{"formula": "lonsdaleite Si", "expt.": "Si (Fd-3m): volume = 20.02 Å³/atom (diffraction)", "xc": "Stillinger-Weber (force field)", "volume [Å³/atom]": 20}